First-principles data

compound & symmetry & case & functional & remark & result & expt. \\
\hline
TiSiO4 & P2 & -1% biaxial strain in the (001) plane & r²SCAN & doubtful & electron effective mass m* 5.78 mₑ & - \\
La4N3F3 & P2/m & -1.5% biaxial strain in the (001) plane & GGA-PBE & - & energy difference ΔE with respect to the unstrained lattice 2.525 meV/atom; average of the two in-plane principal stresses (tension taken as positive) -1.515 GPa & - \\
In$_3$Cu$_5$O$_4$ & No. 12 & - & LDA & - & mean density of states in a window of roughly ±0.4 eV centred on E$_F$ 0.243 states/eV per atom & - \\
In$_3$As$_2$Sb & No. 119 & - & GGA-PBE & doubtful & ρ 5.403 g cm⁻³ & - \\
silicon carbide & No. 160 & - & GFN1-xTB (tight binding) & - & atomic volume 11.5 Å³/atom & SiC (P3m1): volume 10.34 Å³/atom (diffraction) \\
CsSnClI$_2$ & No. 47 & - & RPBE+D3 & - & reciprocal of the direction-averaged inverse hole effective mass 0.329 mₑ & - \\
LuVS4 & I41/amd & -3% uniaxial strain along [110] & PET-OMat-S+D3(BJ) (machine-learned potential) & - & energy difference ΔE with respect to the unstrained lattice 1.303 meV/atom; applied uniaxial stress (σ > 0 for tension) -0.619 GPa & - \\
Hf$_2$ZrSe$_6$ & - & free-standing 2D crystal & GGA-PBEsol & - & formation energy from the elements -1.31 eV/atom & - \\